Calculated properties

formula	space group	method	remark	result	lab value
Cu(111) on Zr-ended CaZrO3(010) (orthorhombic perovskite structure)	-	r2SCAN+rVV10 with HSE06 band edges	-	n-SBH 2.21 eV	-
Ag (111)/In2O3 (01−12) (corundum type)	-	r2SCAN+rVV10	this method failed a lab check: a work of adhesion's change between two substrates	interfacial cleavage energy 1.29 J/m²; min(W_sep, 2γ_metal) 1.29 J/m²; contact angle (CA) 87.7 deg	-
Pr (0001) [P6_3/mmc]/BAs (110) [F-43m]	-	r2SCAN+rVV10 with HSE06 band edges	this method failed a lab check: a barrier's change between two metals on one substrate; 4f levels left out	n-SBH 1.40 eV; p-SBH 0.351 eV	-
F-43m BeTe(111)A on R-3c Al2O3(0001), fit 2	-	r2SCAN+rVV10	-	work of separation (WoS) 1.11 J/m²; shortest distance across the interface 1.62 Å; interface dipole Δ 1.25 eV	-
ZnTe (110) [F-43m]/GaSb (110) [F-43m] interface	-	r2SCAN+rVV10	-	work of separation (WoS) 1.07 J/m²; shortest distance across the interface 2.60 Å; interface dipole Δ 0.0345 eV	-
GaTi4C3 MAX phase	-	r²SCAN	-	shear modulus of elasticity 149 GPa; E-modulus 353 GPa	-
Im-3m V(111) on P4/nmm Ba2OTe(001)	-	r2SCAN+rVV10	-	shortest distance across the interface 2.85 Å; interface dipole Δ 1.61 eV	-
Ag (100) [Fm-3m]/OsP2 (101) [Pnnm]	-	r2SCAN+rVV10 with HSE06 band edges	this method failed a lab check: a barrier's change between two metals on one substrate	n-SBH 0.896 eV; p-SBH 0.481 eV	-
RuAl (110)/orthorhombic perovskite-structured CaZrO3 (001)	-	r2SCAN+rVV10	-	equilibrium interfacial distance d_0 2.25 Å	-
P-3m1 Ta2C(0001) on P63/mmc Mg(0001), fit 2	-	r2SCAN+rVV10	-	work of separation (WoS) 3.05 J/m²; shortest distance across the interface 2.97 Å; work function difference (film minus the substrate) 1.17 eV	-
GaSb (110) [F-43m]/KNdTe2 (10-11) [R-3m] junction	-	r2SCAN+rVV10 with HSE06 band edges	4f levels left out	hole barrier from the film into the substrate 1.27 eV; electron barrier from the substrate into the film 0.299 eV	-
HfSSe/ZrSe2 heterobilayer	-	r2SCAN+rVV10	-	interlayer binding energy 13.9 meV/Å²; interlayer distance d 3.41 Å; interface dipole Δ -0.0267 eV	-
Bi4Se3 (0001) [R-3m]/TiSi (001) [Pnma] interface	-	r2SCAN+rVV10	-	work of separation (WoS) 0.869 J/m²; shortest distance across the interface 2.83 Å; work function difference (film minus the substrate) 0.408 eV	-
dolomite-type BaTi(BO3)2	R-3	r²SCAN	-	volume per atom 12.0 Å³/atom	volume = 11.92 Å³/atom (diffraction)
Rh (100) [Fm-3m]/KLaO2 (10-14) [R-3m] interface	-	r2SCAN+rVV10	this method failed a lab check: work of separation	work of separation (WoS) 1.19 J/m²	-
Au (111) [Fm-3m]/ScNbO4 (010) [P2/c]	-	r2SCAN+rVV10 with HSE06 band edges	this method failed a lab check: a barrier's change between two metals on one substrate	n-SBH 1.75 eV; p-SBH 3.38 eV	-
Au (111) [Fm-3m]/Li2O (111) [Fm-3m] interface	-	r2SCAN+rVV10	-	shortest distance across the interface 2.68 Å; interface dipole Δ 1.69 eV	-
LaCuOS (001) [P4/nmm]/ZnTe (100) [F-43m] junction	-	r2SCAN+rVV10 with HSE06 band edges	-	hole barrier from the film into the substrate 0.0229 eV; electron barrier from the substrate into the film 0.846 eV	-
junction between Ge1−xSnx (x = 0.09375) and HgxZn1−xSe (x = 0.1875) grown on GaAs(110)	-	HSE06 with spin–orbit coupling	-	hole barrier from the first layer into the second layer 1.34 eV; calculated E_g(first layer) 0.366 eV; calculated E_g(second layer) 1.66 eV	-
junction between InP and In0.625Ga0.375As0.8125P0.1875 grown on InP(001)	-	HSE06 with spin–orbit coupling	-	electron barrier from the first layer into the second layer -0.288 eV; hole barrier from the first layer into the second layer -0.370 eV; calculated E_g(first layer) 1.38 eV; calculated E_g(second layer) 0.725 eV	-
Ni (100) [Fm-3m]/SrTiN2 (001) [P4/nmm] interface	-	r2SCAN+rVV10	-	shortest distance across the interface 1.94 Å; interface dipole Δ 2.87 eV	-
dihafnium sulfide	P6_3/mmc, hexagonal	r²SCAN	-	volumetric mass density 11.11 g cm⁻³; formation energy ΔE_cp relative to the most competing phases -44 meV atom⁻¹; E_coh per atom 6.40 eV/atom; electronic DOS g(E_F) 0.37 per eV per atom	density = 11 g/cm³ (x-ray)
SnS on MoSi2N4	-	HSE06 with r2SCAN's spin-orbit shift	-	calculated E_g(bottom layer) 2.40 eV; calculated E_g(top layer) 2.13 eV	-
In (101)/B-type pentoxide-structured Nb2O5 (111)	-	r2SCAN+rVV10	-	equilibrium interfacial distance d_0 2.11 Å	-